Calculated properties

With r²SCAN, we obtain for tetragonal PbLi2GeS4 (I-42m, #121) a formation energy per atom of -0.95 eV atom⁻¹.
With r²SCAN, we obtain for monoclinic Nb2Y5O12 (C2/m, #12) a formation energy per atom of -3.59 eV atom⁻¹.
With r²SCAN, we obtain for CrB-type GaLa (nonmagnetic calculation) a formation energy per atom of -0.69 eV atom⁻¹.
Calculations on rhombohedral Ca2AsI (R-3m, #166) with HSE yield a formation energy per atom of -1.55 eV atom⁻¹.
With r²SCAN, we obtain for tetragonal Ni5MnP (P4/mmm, #123) a formation energy per atom of -0.34 eV atom⁻¹.
With r²SCAN, we obtain for tetragonal Al2Ba4NaB8O18Br3 (P42nm, #102) a formation energy per atom of -2.86 eV atom⁻¹.
Calculations on Cs4TlBi3 (P21/c) with r2SCAN+rVV10 yield a formation energy per atom of -0.46 eV atom⁻¹.
When ZrO2 (monoclinic, P21/c) is measured, the formation enthalpy is -1100.6 kJ/mol (298 K). With HSE, we obtain for fluorite ZrO2 a formation energy per atom of -3.54 eV atom⁻¹.
With r²SCAN, we obtain for cubic CaBa2SeO6 (Fm-3m, #225) a formation energy per atom of -2.38 eV atom⁻¹.
With r²SCAN, we obtain for tetragonal AgBS2 (I-42d, #122) a formation energy per atom of -0.33 eV atom⁻¹.
With HSE06+D3, we obtain for monoclinic GaMgAgTe3 (Cm, #8) a formation energy per atom of -0.50 eV atom⁻¹.
Calculations on monoclinic Ba4DyO10B3 (Cm, #8) with r2SCAN+rVV10 yield a formation energy per atom of -3.13 eV atom⁻¹.
With r2SCAN+U, we obtain for hexagonal Cr3Li2SbO8 (P63mc, #186) a formation energy per atom of -2.25 eV atom⁻¹.
With r²SCAN, we obtain for cubic NbB (Fm-3m, #225) (nonmagnetic calculation) a formation energy per atom of -0.68 eV atom⁻¹.
With HSE, we obtain for hexagonal Sn3BaO7 (P-62c, #190) a formation energy per atom of -1.72 eV atom⁻¹.
With r²SCAN, we obtain for cubic Fe64Si63As (Pm-3m, #221) a formation energy per atom of -0.25 eV atom⁻¹.
With r²SCAN, we obtain for shandite Sn2Ni3S2 a formation energy per atom of -0.39 eV atom⁻¹.
In experiments on SnZnCu2S4 (I-4), the formation enthalpy is -468 kJ/mol, or -0.606 eV per atom (at 298 K, by reaction calorimetry from simple sulphides). Calculations on tetragonal SnZnCu2S4 (I-4, #82) with HSE yield a formation energy per atom of -0.59 eV atom⁻¹.
With r²SCAN, we obtain for orthorhombic In3Co2La7 (Cmmm, #65) a formation energy per atom of -0.34 eV atom⁻¹.
Calculations on monoclinic NaTiTaSi2O12S (Cc, #9) with r²SCAN yield a formation energy per atom of -2.66 eV atom⁻¹.
With r²SCAN, we obtain for FeB-type CuEu a formation energy per atom of -0.12 eV atom⁻¹.
Calculations on LaPt4In6 (I-42m) with r2SCAN+rVV10 yield a formation energy per atom of -0.73 eV atom⁻¹.
Calculations on Cd4Te3Se (I-42m) with r2SCAN+rVV10 yield a formation energy per atom of -0.56 eV atom⁻¹.
Calculations on Ca2P2S6 (C2/m) with r²SCAN yield a formation energy per atom of -1.19 eV atom⁻¹.
With r²SCAN, we obtain for hexagonal AgMgTb (P-62m, #189) a formation energy per atom of -0.29 eV atom⁻¹.
With r²SCAN, we obtain for cubic SnLa3 (Pm-3m, #221) a formation energy per atom of -0.56 eV atom⁻¹.
With r²SCAN, we obtain for tetragonal SnVZr (I4/mmm, #139) a formation energy per atom of -0.40 eV atom⁻¹.
Calculations on orthorhombic Ta2ZrB4 (Immm, #71) with r²SCAN yield a formation energy per atom of -0.94 eV atom⁻¹.
With HSE, we obtain for tetragonal ZnAg2GeTe4 (I-4, #82) a formation energy per atom of -0.28 eV atom⁻¹.
Calculations on Zr4Fe4Ge7 (I4/mmm) with r²SCAN yield a formation energy per atom of -0.51 eV atom⁻¹.
In experiments on SnCu2Te3 (phase not stated), the formation enthalpy is -118.7 kJ/mol, or -0.205 eV/atom (298 K, EMF). Calculations on orthorhombic SnCu2Te3 (Imm2, #44) with r²SCAN yield a formation energy per atom of -0.16 eV atom⁻¹.
Calculations on monoclinic Zn7Cu16PbSi8S32 (Cm, #8) with r2SCANh yield a formation energy per atom of -0.70 eV atom⁻¹.